Computed values

Measurements on Al0.5In0.5N (alloy, wurtzite, P63mc) find an optical gap of 2.56 eV (film, sputtered on sapphire, degenerate n-type 10^20-10^21 cm-3, Burstein-Moss shifted). We ran r²SCAN on InAlN2 (I-42d) and found that its calculated largest Eg near the Fermi energy is 1.962 eV and its calculated E_LUMO − E_HOMO is 1.962 eV. As measured, GaTe0.5Se0.5 (alloy, monoclinic, C2/m) has a band gap of 1.8 eV (nanostructure, photoluminescence). When Ga2TeSe (P-3m1) is calculated with r²SCAN+D3(BJ), the calculated largest Eg near the Fermi energy is 0.755 eV and the calculated E_LUMO − E_HOMO is 0.755 eV.